Calculated properties

According to DFT-LDA, black P in Cmce, No. 64 has a DOS near EF (about ±0.2 eV) of 0.054 states/eV per atom. At the optPBE-vdW level, tetragonal Ti2AlSn in I-4m2, No. 119 shows a computed band gap of 0.00 eV. According to PBEsol+DMFT, rhombohedral Co in R-3m, No. 166 has a computed band gap of 0.00 eV. Experiment gives Co (P63/mmc) a band gap of 0 eV (a metal, no gap). According to GGA-PBEsol, Ba2CoAuN in P4/mmm (at 1.5 GPa) has a DOS near EF (about ±0.2 eV) of 0.444 states/eV per atom. At the r²SCAN+D3(BJ) level, monoclinic BeCdSn2SbAs3 in Cm, No. 8 shows a volume of 26.1 Å³/atom. At the optB88-vdW level, hexagonal MnSe2 in P6_3/mmc, No. 194 (remark: not the ground state; doubtful) shows a DOS near EF (about ±0.2 eV) of 0.875 states/eV per atom. At the rMS-RPBEl level, orthorhombic Fe2GaB2 in Cmmm, No. 65 shows a DOS near EF (about ±0.2 eV) of 0.228 states/eV per atom, a near-EF spin polarization of 15.87 % and a highest spin magnetic moment among all atomic sites of 1.514 Bohr magnetons. At the r2SCAN meta-GGA level, orthorhombic BaSrCaF6 in Imm2, No. 44 shows an avg. distance from Sr to its 8 NNs of 2.519 Å. At the r²SCAN+rVV10 level, cubic Cs2PoBr6 in Fm-3m, No. 225 (remark: doubtful: it includes the strain energy of another functional's geometry) shows a heat of formation of -1.53 eV/atom. According to HSE06 hybrid DFT, monoclinic Sr2Ga2O5 in C2/m, No. 12 has a computed minimum direct band gap of 4.326 eV. At the GW (G0W0 from PBE) level, tetragonal Na2HgO2 in I4/mmm, No. 139 (uniaxially strained by -1.5% along [100]) shows a computed band gap of 3.35 eV. According to DFT-LDA, cubic NiGaP in F-43m, No. 216 has a volume of 13.5 Å³/atom.